- trigonal ZrWC in P3m1, no. 156: PET-OMat-S (machine-learned potential) (remark: without LO-TO splitting) top optical phonon 610 cm⁻¹
- zinc blende Si0.5Ge0.5, biaxial ε_∥ = -2.4%, (001) plane: PBEsol (remark: without LO-TO splitting) top optical phonon 425 cm⁻¹ [measured: Si0.5Ge0.5 (diamond-type random alloy, Fd-3m): highest zone-centre phonon 490 cm⁻¹ (film, 300 K, Raman scattering)]
- hexagonal lanthanum oxysulphide, pressure: 16 GPa: PET-OMAD-S (machine-learned potential) (remark: without LO-TO splitting) top optical phonon 398 cm⁻¹
- Heusler ScPd2Ga: PBEsol (remark: without LO-TO splitting) top optical phonon 238 cm⁻¹
- hcp yttrium in P6_3/mmc, no. 194: r2SCAN (remark: without LO-TO splitting) top optical phonon 160 cm⁻¹
- cubic MgCu2Ge in Fm-3m, no. 225: PET-OMat-S (machine-learned potential) (remark: without LO-TO splitting) top optical phonon 257 cm⁻¹
- tetragonal lead(II) titanate in P4mm, no. 99: PET-OMAD-S (machine-learned potential) (remark: without LO-TO splitting) top optical phonon 647 cm⁻¹ [measured: highest zone-centre phonon 626.8 cm⁻¹ (tetragonal perovskite, ceramic, 300 K, unpolarised Raman)]
- cubic KSF in Fm-3m, no. 225, pressure: 9 GPa: PBEsol (remark: without LO-TO splitting) top optical phonon 754 cm⁻¹ [measured: K2SiF6 (cubic, Fm-3m) at ambient pressure: highest zone-centre phonon 722 cm⁻¹ (powder, infrared and INS)]
- trigonal ordered ZnS0.5Se0.5 in P3m1, no. 156, biaxial ε_∥ = -0.8%, (0001) plane: SevenNet-0 (machine-learned potential) (remark: without LO-TO splitting) top optical phonon 263 cm⁻¹
- rock salt rubidium hydride: PBEsol (remark: without LO-TO splitting) top optical phonon 434 cm⁻¹
- cubic CaC6 in Pm-3m, no. 221: PBEsol (remark: without LO-TO splitting) top optical phonon 1334 cm⁻¹ [measured: CaC6 (stage-1 graphite intercalation compound, R-3m): highest zone-centre phonon 1511 cm⁻¹ (Raman scattering)]
- layered lithium cobalt dioxide in R-3m, no. 166, biaxial ε_∥ = +1.5%, (0001) plane: PET-OMAD-S (machine-learned potential) (remark: without LO-TO splitting) top optical phonon 583 cm⁻¹ [measured: unstrained LiCoO2 (rhombohedral layered, R-3m): highest zone-centre phonon 595 cm⁻¹ (Raman spectroscopy)]
- tetragonal ordered Ti0.5Hf0.5C in P4/mmm, no. 123: PBEsol (remark: without LO-TO splitting) top optical phonon 654 cm⁻¹
- CuAu-ordered GaInSb2 in P-4m2: PET-OMAD-S (machine-learned potential) (remark: without LO-TO splitting) top optical phonon 199 cm⁻¹
- LiIrGa2 in Fm-3m: PBEsol (remark: without LO-TO splitting) top optical phonon 384 cm⁻¹
- hcp Hf in P63/mmc: r2SCAN (remark: without LO-TO splitting) top optical phonon 94 cm⁻¹